Calculated properties

MnSbTe4 (space group C2/m, No. 12) | r2SCAN+rVV10 | plasma frequency: 4.04 eV | rms Fermi velocity: 6.12 ×10⁵ m/s | resistivity times mean free path: 19.7 ×10⁻¹⁶ Ω m² | lowest plasma frequency: 3.68 eV | highest plasma frequency: 4.43 eV | resistivity times mean free path along best axis: 16.6 ×10⁻¹⁶ Ω m²
carbon (space group Immm, No. 71) | r2SCAN+rVV10 | mean electron mass: 1.00 electron masses [experiment: C (diamond, Fd-3m): electron mass 0.386 m_e (single crystal, conductivity, time-resolved cyclotron resonance)]
Sm3Tb(PO4)4 (space group Cm, No. 8) | r2SCAN shifted to the HSE06 gap (remark: 4f levels left out) | onset of direct absorption at 1 per μm: 7.79 eV | calculated onset above band gap: 0.16 eV | onset of direct absorption at 10 per μm: 8.04 eV | direct absorption at 589 nm: 0.00 per μm | efficiency of an ideal solar cell 0.5 μm thick by direct absorption: 0.0 %
CuPd2S4 (space group Cmmm, No. 65) | r2SCAN | field gradient Vzz (Cu): -1.91 ×10²¹ V/m² | field gradient's asymmetry (Cu): 0.03 | quadrupole coupling size (Cu): 10.2 MHz | highest NQR line (Cu): 5.09 MHz
Cs3F2 (space group I4_1md, No. 109) | HSE06 | calculated band gap: 0.00 eV
Sr2Pd4AlGe3 (space group P-4m2, No. 115) | r2SCAN | electrons per atom (filled shells, Ge 4p): 3.1 | band centre from the Fermi level (filled shells, Ge 4p): -2.98 eV
Ba2HgBiP (space group P2_1/m, No. 11) | r2SCAN+rVV10 | mean Bader charge (Ba): 1.34 e | mean Bader charge (Hg): -0.37 e | mean Bader charge (Bi): -0.92 e | mean Bader charge (P): -1.39 e
Mg5AgIn2 (space group Imm2, No. 44) | r2SCAN | width of hyperbolic range: 0.00 eV | mean interband ε2 from 800 to 2500 nm: 71
Cs2CePmS4 (space group P2/m, No. 10) | HSE06 (remark: 4f levels left out) | calculated band gap: 2.74 eV
SrMg5Pd2 (space group Immm, No. 71) | r2SCAN | unscreened plasma energy of free electrons: 5.51 eV | least unscreened plasma energy over polarisations: 5.15 eV | lowest plasmon: 8.41 eV | plasmonic quality −ε1/ε2 at 633 nm: 2.1 | sunlight absorbed by an opaque piece: 20 % | daylight through a 10 nm film: 44 %
RbZn(HSeO3)2Br (space group P2/c, No. 13) | r2SCAN | quadrupole coupling size (Zn): 12.6 MHz | highest NQR line (Zn): 3.56 MHz | field gradient Vzz (H): 2.91 ×10²¹ V/m² | field gradient's asymmetry (H): 0.14 | quadrupole coupling size (H): 0.201 MHz | highest NQR line (H): 0.158 MHz
La2Au2Bi (space group P4/mbm) | r2SCAN+rVV10 | electrons per atom (filled shells, Bi 6s): 1.7 | band centre from the Fermi level (filled shells, Bi 6s): -11.03 eV | electrons per atom (filled shells, Bi 6p): 3.6 | band centre from the Fermi level (filled shells, Bi 6p): -2.50 eV
CaAu2Al2 (space group P4/nmm, No. 129) | r2SCAN | interband ε2 (0.5 eV): 101 | interband ε2 (0.75 eV): 77 | interband ε2 (1 eV): 40 | interband ε2 (1.25 eV): 23 | interband ε2 (1.5 eV): 20 | interband ε2 (2 eV): 12
Rb7NbAs4 (space group Pmn2_1, No. 31) | HSE06 | calculated least direct gap: 1.66 eV | calculated band gap with spin-orbit coupling: 1.58 eV [experiment: band gap 1.8 eV]
Na2Cu2ZrS4 (space group C2/m, No. 12) | r2SCAN | mean Bader charge (Na): 0.87 e | mean Bader charge (Cu): 0.44 e | mean Bader charge (Zr): 2.14 e | mean Bader charge (S): -1.19 e
tellurium (space group R-3, No. 148) | r2SCAN+rVV10 | volume: 34.6 Å³ per atom [experiment: Te (P3221): volume 33.77 Å³/atom (diffraction)]